compound  space group  case  functional  remark  result  measured
Mg4S5O3  R3  -  BLYP  -  directionally averaged hole effective mass (harmonic mean) 1.804 m0; alloy formation enthalpy from the Pa3̄ parent compounds MgO₂ and MgS₂ 22.84 meV atom⁻¹  -
epsilon-TaN  P6̄2m, no. 189  at 8 GPa  r2SCAN+SOC  -  atomic volume 11 Å³ per atom  TaN (P-62m) at ambient pressure: volume = 11.34 Å³/atom (diffraction)
Zn₅S₂Se₃  Imm2, no. 44  +1.2% uniaxial strain along [010]  MACE-MPA-0 (machine-learned potential)  -  atomic volume 22 Å³ per atom  -
CaO₂  Immm, no. 71  -  optB88-vdW  -  atomic volume 13 Å³ per atom  -
NaRuO₃  P2₁/m, no. 11  -  MACE-MPA-0 (machine-learned potential)  -  GH 21.55 GPa; polycrystalline Young's modulus (Hill) 58.05 GPa; Poisson's ratio νH in the Hill approximation 0.347; polycrystalline longitudinal elastic wave velocity vl 4.509 km s⁻¹; transverse elastic wave velocity in the polycrystal 2.182 km s⁻¹; Debye temperature (elastic) 313.5 K  -
Tl₂Au₂Se₃S  Amm2, no. 38  -1.2% uniaxial strain along [010]  HISS  doubtful  computed lowest direct bandgap 1.521 eV  -
CuAu-ordered CuAlSe₂  P4̄m2, no. 115  -  PET-OMAD-S (machine-learned potential)  -  C44 36.25 GPa; Poisson's ratio νH in the Hill approximation 0.335; polycrystalline longitudinal elastic wave velocity vl 4.676 km s⁻¹; transverse elastic wave velocity in the polycrystal 2.329 km s⁻¹; Debye temperature (elastic) 280.8 K  -
AgInSn  P6₃mc, no. 186  -  r2SCAN+rVV10  -  atomic volume 24 Å³ per atom  -
TiMoN  Imma  -  DFT-HSE06  -  Debye temperature (elastic) 549.6 K  -
BeMgCd2Te2Se2  Cmm2  -  DD-RSH-CAM  -  computed VBM–CBM gap 2.3 eV  -
K2MgTe2  Ibam  -  DFT-PBEsol  without LO-TO splitting  highest-frequency Γ mode without LO–TO splitting 289 cm⁻¹  -
Ga₃PSb₂  I4̄m2, no. 119  -  rMS-RPBEl  -  atomic volume 26 Å³ per atom  -
Ba₂BiSbO₆  R3̄, no. 148  on the lattice of Sr2BiSbO6  HSE06+BSE  -  refractive index at λ = 589 nm from the Bethe–Salpeter equation 2.373  -
NbO  Pm3̄m, no. 221  -  PET-OMat-S (machine-learned potential)  -  atomic volume 13 Å³ per atom  volume = 12.44 Å³/atom (diffraction)
Cu4Hg2SiGeS8  Pm  -  PET-OMAD-S (machine-learned potential)  -  atomic volume 19 Å³ per atom  -
Ca₃Cd₂Se₄Te  Cm, no. 8  -  optB88-vdW  -  atomic volume 27 Å³ per atom  -